DFT results

At the r²SCAN level, SZn [P3m1] (+2% (11-20) biaxial strain) shows a strain energy E_s of 6.982 meV per atom and an average in-plane stress (tensile positive) of 2.838 GPa.

At the r²SCAN level, FeGe2 [I4/mcm] shows an electronic DOS in a window of about ±0.2 eV centered on the Fermi energy of 0.392 states/eV per atom, a spin polarization P close to the Fermi level of -9.73 % and a maximum local spin moment of 2.009 μB. In experiments on it, the ordered moment is 1.2 μB (for Fe).

At the r²SCAN level, BC4CuN4 [P-43m] shows a cell length a of 5.385 Å, a density ρ of 1.897 g cm⁻³ and a mean distance to the closest neighbouring atom of 1.273 Å. When it is measured, a = 5.431 Å (X-ray diffraction) and the density is 1.849 g/cm³ (from X-ray cell).

At the LDA level, AlBiO3 [Amm2] (remark: doubtful: it includes the strain energy of another functional's geometry) shows an E_form of -2.49 eV atom⁻¹.